r2SCAN+rVV10 predicts that Zn$_{3}$Ga$_{3}$Te$_{2}$SeI$_{3}$ (space group P31m) (constrained to the Hg$_{3}$Ga$_{3}$Te$_{2}$SeI$_{3}$ lattice) has a calculated smallest direct gap of 1.463 eV.

RS-DDH predicts that H (space group Pa$\bar{3}$) (pressurized to 1 GPa) has a calculated smallest direct gap of 14.88 eV. Measurements on H2 (solid, P63/mmc) at ambient pressure find a band gap of 15.0 eV (solid molecular hydrogen).

HSE06 gives Ga$_{2}$AlP$_{2}$Sb (space group P3m1) (pressurized to 6 GPa) a calculated smallest direct gap of 0.755 eV.

r2SCANh predicts that SnGeO4 (space group I-4m2) (-2.4% biaxial strain in the (001) plane, other dimensions held) has a calculated smallest direct gap of 4.063 eV.

DD-r2SCANH predicts that SrMg$_{2}$Sb$_{2}$O$_{8}$ (space group R$\bar{3}$) has a calculated smallest direct gap of 5.307 eV.

GW (G₀W₀@r2SCAN) gives ordered Cd$_{0.25}$Zn$_{0.75}$Se (space group R3m) a calculated smallest direct gap of 2.026 eV. When Cd0.25Zn0.75Se (alloy, F-43m) is measured, the band gap is 2.46 eV (film, 15 K, photoluminescence).

M06-SX gives Be$_{3}$ZnS$_{3}$Se (space group P3m1) a calculated smallest direct gap of 4.817 eV.

DD-RSH-CAM gives Cu3TaS3Te (space group R3m) (+2.25% shear strain between [0001] and [1-100]) a calculated smallest direct gap of 3.559 eV.

WC gives Ca$_{3}$S$_{2}$Se (space group P$\bar{3}$m1) (-1.2% equibiaxial strain in (10$\bar{1}$0)) a calculated smallest direct gap of 2.735 eV.

HSE06 predicts that Pb$_{3}$Sn$_{3}$Se$_{2}$Te$_{4}$ (space group C2/m) (+3% (010) biaxial strain, out-of-plane dimension fixed) has a calculated smallest direct gap of 0.670 eV.

DD-r2SCANH gives ferroelectric LiTaO$_{3}$ (+3% equibiaxial strain in (0001)) a calculated smallest direct gap of 5.831 eV. As measured, unstrained LiTaO3 (R3c) has a smallest direct gap of 4.9 eV (298 K).

HSE06 predicts that ordered Mg$_{0.5}$Zn$_{0.5}$S (space group R3m) (-4.5% equibiaxial strain in (0001)) has a calculated smallest direct gap of 3.712 eV.